How well do first-principles methods describe MgS2C2O6F6 (R-3)?

Lattice constant c. Calculations give 30.7 Å with HSE06+D3. Measurements give 31.033 Å (synchrotron X-ray powder diffraction).

Lattice constant a. Calculations give 5.019 Å with HSE06+D3. Experiment gives 5.049 Å (synchrotron X-ray powder diffraction).